Na3VS4 (space group P-421c) / DFT (r2SCAN) / volume per atom 22 Å³/atom [experiment: volume 22.65 Å³/atom (293 K, diffraction)]
FeYBC (space group P4/nmm) / DFT (r2SCAN) / volume per atom 13 Å³/atom
tetragonal tungsten bronze Ta4ZrBa3O15 / DFT (r2SCAN) / volume per atom 14 Å³/atom
NiRhB (space group C2/m) / DFT (r2SCAN) / volume per atom 10 Å³/atom
Cr4O3F9 (space group P1) / r2SCAN+U / volume per atom 11 Å³/atom
ZnSc3O (space group P6_3/m) / DFT (r2SCAN) / volume per atom 17 Å³/atom
Nb2Sn (space group I4/mmm) / DFT (r2SCAN) / volume per atom 19 Å³/atom
YCaSb (space group I4/mmm) / r2SCAN+rVV10 / volume per atom 29 Å³/atom
Cr2ZnO7 (space group P2_1) / DFT (r2SCAN) / volume per atom 16 Å³/atom
MoNb9 (space group P2_1/m) / DFT (r2SCAN) / volume per atom 18 Å³/atom
Cu6Sr2As3 (space group P-62m) / DFT (r2SCAN) / volume per atom 19 Å³/atom
Sr2MnB2O6 (space group C2/m) / r2SCAN+U / volume per atom 12 Å³/atom
CeCs2S2Cl2 (space group I4/mmm) / r2SCAN+rVV10 / volume per atom 35 Å³/atom
Np3NaK4O8 (space group R-3m) / r2SCAN+U / volume per atom 17 Å³/atom
Y3NiAl (space group Pnma) / DFT (r2SCAN) / volume per atom 25 Å³/atom
LaNiIr (space group P-6m2) / DFT (r2SCAN) / volume per atom 20 Å³/atom